First-principles data

Compound  Symmetry  Functional  Volume per atom [Å^3/atom]  lab value
La<sub>5</sub>Ge<sub>3</sub>  No. 193  r2SCAN+D4  30.4  -
zinc-blende GaN  No. 216  PBE0  11.4  GaN (P63mc): volume 11.52 Å³/atom (diffraction)
orthorhombic K<sub>3</sub>SbS<sub>4</sub>  -  LDA  26.4  volume 29.12 Å³/atom (diffraction)
Mo<sub>2</sub>S<sub>3</sub>  No. 11  revPBE+D3  15.5  volume 16.48 Å³/atom (diffraction)